DFT results

| Compound | Symmetry | System | expt. | Theory | Remark | Result |
|---|---|---|---|---|---|---|
| perovskite NaSbO3 | Pnma | - | - | GGA-PBEsol | - | total (electronic + ionic) dielectric constant 13 |
| monoclinic tungsten molybdenum sulfide WMo2S6 | Cm, monoclinic | uniaxially strained by +1.5% along [010], zero transverse strain | - | optB88-vdW | - | calculated bandgap 0.9 eV |
| HfTiS2Se2 | - | freestanding sheet | - | HSE | - | calculated bandgap 0.9 eV |
| hexagonal ZnTiSn intermetallic | P6_3/mmc, hexagonal | - | - | GGA-PBEsol | - | magnetic moment per atom 0.3 μ_B/atom |
| Cs2ClBr | P4/mmm | +3.6% biaxial strain in the (001) plane, other dimensions held | - | GW (G0W0 from LDA) | - | calculated minimum vertical band gap 6.795 eV |
| monoclinic B4AlSbAs4 | Cm, monoclinic | - | - | GGA-PBE | - | calculated bandgap 0.6 eV |
| BAlAsSb | R3m | - | - | GGA-PBEsol | - | calculated bandgap 0.6 eV |
| orthorhombic ZrW intermetallic | Cmmm, orthorhombic | - | - | GGA-PBE | - | density of states within about 0.2 eV of the Fermi energy 1.188 states/eV per atom; Fermi-surface average of vF 5.245 10⁵ m/s |
| CuAu-ordered Ga0.5In0.5Sb | - | - | - | PET-OMAD-S (machine-learned potential) | - | lowest optical phonon frequency at Γ (imaginary shown as negative) 44.71 cm⁻¹ |
| rhombohedral RuCu4 intermetallic | R-3m, rhombohedral | - | - | PET-OMat-S (machine-learned potential) | - | bulk modulus B 164 GPa |
| orthorhombic RuNiCuAl3 intermetallic | Amm2, orthorhombic | - | - | r²SCAN | - | heat of formation -0.6 eV per atom |
| orthorhombic ruthenium cobalt nickel silicide RuCo2NiSi8 | Cmmm, orthorhombic | at p = 2.5 GPa | - | GGA-PBEsol | - | largest Si–ligand distance in the first coordination shell 2.952 Å; (V − V0)/V0 -1.290 % |
| rhombohedral ordered Ge0.75Si0.25 | R-3m, rhombohedral | ε_biax = +3% in the (0001) plane | - | SevenNet-0 (machine-learned potential) | - | strain-induced change in total energy 10.60 meV per atom; direction-averaged in-plane stress σip (positive for tension) 2.428 GPa |
| hcp germanium | - | - | Ge (P63/mmc): highest zone-centre phonon 299.4 cm⁻¹ (nanostructure, doped, polarised micro-Raman at room temperature) | r²SCAN | without LO-TO splitting | ω_max(Γ) 101 cm⁻¹ |
| tetragonal titanium tungsten oxide TiWO5 | I4mm, tetragonal | at p = 16 GPa | - | GLLB-SC | - | calculated minimum vertical band gap 2.748 eV |
| Pb2FeNbO6 | P4/mmm | +1.6% biaxial strain in the (001) plane, other dimensions held | - | SCAN | - | magnetic moment per atom 0.5 μ_B/atom |
| rhombohedral Bi2SSeTe | R3m, rhombohedral | ordering with R3m symmetry, 50% of pairs unlike | - | PBE+D3(BJ) | - | configurational energy relative to the ordered R3m structure containing 100% unlike pairs 3.747 meV per atom |
| monoclinic tantalum niobium molybdenum carbide Ta2NbMoC4 | C2/m, monoclinic | ε_biax = +1.5% in the (100) plane | - | MACE-MPA-0 (machine-learned potential) | - | mean atomic volume 11 Å³ per atom |
| ReSSe | R3m | - | - | LDA (VWN) | - | density of states within about 0.2 eV of the Fermi energy 0.697 states/eV per atom; Fermi-surface average of vF 3.511 10⁵ m/s |
| hexagonal scandium cobalt germanide ScCo6Ge6 | P6/mmm, hexagonal | - | - | GGA-PBE | - | calculated bandgap 0.0 eV |
| Mg2PI | R3m | on the lattice of Mg2PBr | - | PBE0@PBE | - | calculated bandgap 2.7 eV |
| ZrPtS2Se2 | - | sheet, +0.8% biaxial strain in its plane | - | GGA-PBEsol | doubtful: the k-points may have missed a band edge, or a crossing of bands | CBM effective mass 0.44 m0 |
| Fe2CoPt | P2/m | - | - | r²SCAN | doubtful: it includes the strain energy of another functional's geometry | heat of formation -0.1 eV per atom |
| 4H-silicon carbide | - | +2% biaxial strain parallel to (11-20), zero out-of-plane strain | unstrained SiC (cubic, F-43m): smallest direct gap 6.0 eV (300 K) | GW (G0W0 from PBE) | - | calculated minimum vertical band gap 4.111 eV |
| Mn6InO8 | R-3m | - | - | PBE+U | - | mean atomic volume 15 Å³ per atom |
| rutile titanium dioxide | P4_2/mnm, tetragonal | uniaxial [001] strain of +2.4% | unstrained TiO2 (rutile, P42/mnm): highest zone-centre phonon 826 cm⁻¹ (Raman-active B2g mode) | GGA-PBE | without LO-TO splitting | ω_max(Γ) 766 cm⁻¹ |
| cubic lead titanate | Pm-3m, cubic | - | PbTiO3 (P4mm): Debye temperature 337 K (polycrystal, calorimetric, specific heat) | PET-OMAD-S (machine-learned potential) | - | Debye temperature ΘD from the average sound velocity 479.1 K |
| hexagonal zinc sulfide | P6_3mc, hexagonal | P63mc starting geometry (form 1) | ZnS (sphalerite, F-43m): formation enthalpy -205.98 kJ/mol (298.15 K) | GGA-PBEsol | - | heat of formation -0.8 eV per atom |
| delta-niobium nitride | - | - | Poisson's ratio 0.26 (sound velocity), Debye temperature 363 K (calorimetric, heat capacity); NbN (hexagonal epsilon-NbN, P63/mmc): longitudinal speed of sound 8.77 km/s (ceramic, 300 K, ultrasonic interferometry), transverse speed of sound 4.91 km/s (ceramic, 300 K, ultrasonic interferometry) | GGA-PBEsol | - | Poisson's ratio (Voigt–Reuss–Hill average) 0.319; vL (polycrystal) 7.836 km s⁻¹; vt (polycrystal) 4.039 km s⁻¹; Debye temperature ΘD from the average sound velocity 616.0 K |
| trigonal magnesium cadmium zinc sulfide MgCdZn2S4 | P3m1, trigonal | ordering with P3m1 symmetry, 30% of pairs unlike | - | GGA-PBEsol | - | heat of formation -0.9 eV per atom |
| tetragonal HfSi4C5 | I-4m2, tetragonal | - | - | GGA-PBE | - | calculated bandgap 0.7 eV |
| monoclinic SnGe2Si3N8 | C2/m, monoclinic | - | - | PET-OMat-S (machine-learned potential) | - | mean atomic volume 10 Å³ per atom |